Within DFT (PBE), InGaAlN3(11-20) surface (space group P3m1, No. 156) (9.9 Å film) is found to have a γ_surf of 1.37 J/m².
Within DFT (PBE), SnGe4Si (space group P3m1) is found to have a density of states within about 0.4 eV of the Fermi energy of 0.063 states/eV per atom.
Within PET-OMat-S (machine-learned potential), a neutral platinum interstitial (Pt(i)) in PtNiSi2 (space group Pmc2_1, No. 26) (32-atom cell, from the pure elements) is found to have a formation enthalpy of 0.38 eV.
A neutral aluminum antisite on the antimony site (Al(Sb)) (next to 1 Al and 3 Ga) in Ga2AlPSb2 (space group P3m1, No. 156) (24-atom cell, from the pure elements) was studied in TPSS (remark: doubtful: it includes the strain energy of another functional's geometry), where its formation enthalpy equals 1.60 eV.
Within rev-vdW-DF2, Ge4CSi3 (space group P3m1) is found to have a V/N of 19.5 Å³ per atom.
The neutral indium vacancy (V(In)) (6-fold site) in Ni2In3 (space group P-3m1, No. 164) (30-atom cell, Ni-rich) was studied in PET-OMat-S (machine-learned potential), where its formation enthalpy equals 1.42 eV.
Ba2SrTi3O9 (space group P4mm, No. 99) was studied in DFT (LDA), where its computed largest gap near EF equals 1.787 eV and its computed energy gap between occupied and unoccupied states equals 1.787 eV.
NaCl-type thorium monosulfide(110) surface (6.0 Å film) was studied in r2SCAN+SOC, where its computed energy gap equals 0.00 eV. Experimentally, bulk ThS (Fm-3m) has a band gap of 0 eV (a metal, no gap).
Within DFT (PBEsol), Ba2AgSb(110) surface (space group Fm-3m, No. 225) (8.7 Å film) is found to have an average distance from each atom to its closest neighbor of 3.470 Å, a slab thickness between the outermost nuclei of 5.700 Å and a shortest interatomic contact of 3.416 Å.
LaIr2Si2 (space group P4/nmm, No. 129) was studied in PET-OMat-S (machine-learned potential), where its V/N equals 17.8 Å³ per atom. In experiments on LaIr2Si2 (I4/mmm), the volume is 17.18 Å³/atom (diffraction).
Within PBE+D3(BJ), a sheet of WMoS4 (space group Pmma) (2 layers) is found to have an electron affinity χ of 4.14 eV.
Pt2Pd2Al3Zn (space group Fmm2, No. 42) was studied in SevenNet-0 (machine-learned potential) (remark: doubtful), where its speed of sound (shear waves, polycrystal) equals 1.242 km s⁻¹ and its elastic-constant Debye temperature TD equals 171.7 K.
A neutral palladium antisite on the sodium site (Pd(Na)) in Na2PdC2 (space group P-3m1, No. 164) (under -2% of biaxial strain in the (0001) plane (on the ordered crystal's own axes), 30-atom cell) was studied in DFT (PBEsol), where its computed largest gap near EF equals 0.395 eV and its computed energy gap between occupied and unoccupied states equals 0.000 eV. In experiments on undoped Na2PdC2 (P-3m1), the smallest direct gap is 2.09 eV (powder, diffuse reflectance).
The (010) surface of ZnTiO3 (space group Pna21) (10.2 Å film) was studied in DFT (r2SCAN), where its valence band maximum below the vacuum level equals 6.95 eV.
Within MS2, CsNa2 (space group P6_3/mmc, No. 194) (remark: doubtful: it includes the strain energy of another functional's geometry) is found to have a formation energy from the elements of 0.01 eV atom⁻¹.
Within DFT (PBEsol), rock-salt indium(III) phosphide(110) surface (space group Fm-3m, No. 225) (5.8 Å film) is found to have an average distance from each atom to its closest neighbor of 2.678 Å, a slab thickness between the outermost nuclei of 3.775 Å and a shortest interatomic contact of 2.659 Å.
A two-dimensional crystal of MoReS3Se (space group Pm, No. 6) (1 layer) was studied in r2SCAN+D3(BJ), where its average distance from each atom to its closest neighbor equals 2.401 Å, its distance between the outermost atomic planes equals 3.388 Å, its cell parameter a equals 3.165 Å and its lattice constant b equals 5.555 Å.
Within DFT (PBE), a neutral N vacancy in B2NP (space group R3m) (28-atom cell, from the pure elements) (remark: doubtful: it includes the strain energy of another functional's geometry) is found to have a formation enthalpy of 1.90 eV.
NaLi3C2O6 (space group C2/m) was studied in DFT (PBEsol) (remark: doubtful), where its direction-averaged hole mass mh (harmonic mean) equals 3.747 m_e.
TiBr2Cl2 (space group C2, No. 5) was studied in MACE-MPA-0 (machine-learned potential) (remark: doubtful: it includes the strain energy of another functional's geometry), where its formation energy from the elements equals -1.50 eV atom⁻¹.
TaMoS2Se2 (space group P-6m2, No. 187) was studied in DFT (LDA) (remark: doubtful), where its density of states within about 0.4 eV of the Fermi energy equals 0.395 states/eV per atom.
Selenium incorporated on the arsenic sublattice (Se(As)) (site 2 of 2) in Nb4As3P (space group C2, No. 5) (1 in 12) was studied in DFT (PBE), where its energy of substitution equals -0.01 eV.
Within SevenNet-0 (machine-learned potential), Pb substituting for Ge in CaPd2Ge2 (space group I4/mmm) (1 in 10) is found to have an energy of substitution of 0.79 eV.
In4Te2SeS (space group P3m1, No. 156) (under -3% of biaxial strain in the (0001) plane) was studied in HSEsol, where its computed largest gap near EF equals 0.794 eV and its computed energy gap between occupied and unoccupied states equals 0.794 eV.
Si3Ge(010) surface (space group Cc, No. 9) (10.0 Å film, hydrogen-capped) was studied in DFT (PBEsol), where its electron affinity χ equals 3.97 eV.
Antimony incorporated on the tin sublattice (Sb(Sn)) in half-Heusler hafnium nickel tin (space group F-43m, No. 216) (1 in 8) was studied in DFT (r2SCAN), where its cell parameter a equals 6.067 Å, its average nearest-neighbor distance at the 4-coordinate dopant site equals 2.610 Å and its volume change per atom equals -0.127 %.
Boron incorporated on the carbon sublattice (B(C)) (site 2 of 2) in Si3CGe2 (space group Cm, No. 8) (16.7% B) was studied in DFT (PBEsol), where its cell parameter a equals 12.21 Å, its lattice constant b equals 3.588 Å, its c-axis lattice parameter equals 10.39 Å, its average nearest-neighbor distance at the 4-coordinate dopant site equals 2.070 Å and its volume change per atom equals 0.744 %.
Iodine incorporated on the selenium sublattice (I(Se)) in NaCrSe2 (space group R-3m, No. 166) (1 in 14) was studied in DFT (r2SCAN), where its cell parameter a equals 3.803 Å, its c-axis lattice parameter equals 20.41 Å, its average nearest-neighbor distance at the 3-coordinate dopant site equals 2.887 Å and its volume change per atom equals 2.830 %.
2H-tantalum(IV) sulfide was studied in DFT (LDA), where its V/N equals 18.4 Å³ per atom. Experimentally, it has a volume of 19.18 Å³/atom (diffraction).
Selenium incorporated on the arsenic sublattice (Se(As)) in GaInAsSb (space group R3m, No. 160) (1 in 7) was studied in DFT (PBE) (remark: doubtful), where its energy of substitution equals -0.13 eV.
Within DFT (PBE), InAlNSb(11-20) surface (space group R3m, No. 160) (5.9 Å film) (remark: doubtful) is found to have a WF of 4.73 eV.
Within WC, a two-dimensional crystal of Fe4SeS3 (remark: doubtful: the cell and its end members may not have kept one structure) is found to have a mixing enthalpy ΔH_mix with respect to FeS and FeSe in the same 2D structure of -3.965 meV per atom.